Calculated properties

- cubic SrSnO3 (Pm-3m): PBE volume 13.8 Å3/atom [measured: SrSnO3 (Pnma): volume = 13.07 Å³/atom (diffraction)]
- CuIr (P4/mmm): PBE (remark: without LO-TO splitting) highest phonon wavenumber at q = 0 (without LO–TO splitting) 237 cm⁻¹
- Hf3Ge3N8 (C2, no. 5): GLLB-SC electron band mass 0.55 m0
- GeSiC2 (P-6m2, no. 187), -0.5% [0001] uniaxial strain: PET-OMAD-S+D3(BJ) (machine-learned potential) volume 14.0 Å3/atom